At the DFT-r2SCAN level, hexagonal CaPt in No. 194 shows a cell volume per atom of 24.1 Å^3/atom.

At the DFT-r2SCAN level, CuVO3 in R3c shows a cell volume per atom of 9.9 Å^3/atom.

At the r2SCAN+rVV10 level, tetragonal BaGa₂Rh₂ in No. 139 shows a cell volume per atom of 20.2 Å^3/atom.

According to r2SCAN+rVV10, PbLaAgCl6 in P3 has a cell volume per atom of 23.9 Å^3/atom.

At the DFT-r2SCAN level, orthorhombic AgCa₃Li₂Sb₃ in No. 38 shows a cell volume per atom of 24.9 Å^3/atom.

According to DFT-r2SCAN, hexagonal Ac₃AlLiS₇ in No. 173 has a cell volume per atom of 24.4 Å^3/atom.

According to r2SCAN+D4, SbOBr in Pnma has a cell volume per atom of 25.1 Å^3/atom.

According to rev-vdW-DF2, orthorhombic I₄PbSn in No. 26 has a cell volume per atom of 41.7 Å^3/atom.

According to DFT (LDA), Zr7Sn in I4/mmm has a cell volume per atom of 21.4 Å^3/atom.

According to rev-vdW-DF2, monoclinic HgI₄Pb in No. 12 has a cell volume per atom of 39.6 Å^3/atom.

According to DFT-r2SCAN, orthorhombic BaS₃Te in No. 62 has a cell volume per atom of 29.1 Å^3/atom.

According to r2SCAN+rVV10, orthorhombic CoSbSe in No. 31 has a cell volume per atom of 18.3 Å^3/atom.

According to DFT-r2SCAN, tetragonal GeHNaPd in No. 129 has a cell volume per atom of 15.9 Å^3/atom.

According to DFT-r2SCAN, tetragonal F₂Mn₂OSe₂Sr₂ in No. 139 has a cell volume per atom of 18.0 Å^3/atom.

According to DFT-r2SCAN, Yb2AlGe2 in P4/mbm has a cell volume per atom of 21.0 Å^3/atom.

According to DFT-r2SCAN, tetragonal BeHHoSi in No. 129 has a cell volume per atom of 13.0 Å^3/atom.

At the DFT-r2SCAN level, tetragonal EuS₂ in No. 140 shows a cell volume per atom of 22.5 Å^3/atom.

At the DFT-r2SCAN level, orthorhombic AsBaInO in No. 36 shows a cell volume per atom of 25.9 Å^3/atom.

At the DFT-r2SCAN level, K2LiCaAu in P4/nmm shows a cell volume per atom of 41.1 Å^3/atom.

According to BEEF-vdW, cubic CdPtSn in No. 216 has a cell volume per atom of 23.0 Å^3/atom.

According to r2SCAN+D4, NbOI2 in Pmn21 has a cell volume per atom of 27.7 Å^3/atom.

According to r2SCAN+rVV10, Sc2Ta4O2Se11 in P-1 has a cell volume per atom of 23.2 Å^3/atom.

At the DFT-r2SCAN level, triclinic AuCsH₂O₂ in No. 1 shows a cell volume per atom of 17.8 Å^3/atom.

At the DFT-r2SCAN level, tetragonal CaGa₂Mg₂ in No. 139 shows a cell volume per atom of 22.5 Å^3/atom.

According to DFT-PBEsol, cubic BSc₃Sn in No. 221 has a cell volume per atom of 19.5 Å^3/atom. As measured, it has a volume of 19.10 Å³/atom (diffraction).

At the r2SCAN+rVV10 level, rhombohedral BeCs₄N₂ in No. 166 (no spin) shows a cell volume per atom of 27.5 Å^3/atom.

According to DFT-r2SCAN, tetragonal F₇GeK₃ in No. 127 has a cell volume per atom of 15.3 Å^3/atom.

According to r2SCAN+rVV10, triclinic ordered Hg₀.₅Zn₀.₅CrO₄ in No. 2 has a cell volume per atom of 13.4 Å^3/atom.

At the DFT-PBEsol level, ZrBeP in P4/nmm shows a cell volume per atom of 13.8 Å^3/atom.

According to rev-vdW-DF2, SbPO4 in P21/m has a cell volume per atom of 13.7 Å^3/atom.

According to DFT-r2SCAN, rhombohedral B₂CaZn in No. 160 has a cell volume per atom of 13.4 Å^3/atom.

At the DFT-r2SCAN level, tetragonal Ni₄P₂Zr in No. 136 shows a cell volume per atom of 12.0 Å^3/atom.